* Cu₅Ni₄Co [#187], at 20 GPa: DFT-PBEsol mean atomic volume 10 Å³ per atom
* beryllium carbide [#225]: DFT-PBEsol mean atomic volume 7 Å³ per atom; vs measured: volume = 6.77 Å³/atom (diffraction)
* SnSi₃ [#31]: DFT (r2SCAN) mean atomic volume 23 Å³ per atom
* NiCo₄Si₁₀ [#87]: DFT-PBE mean atomic volume 13 Å³ per atom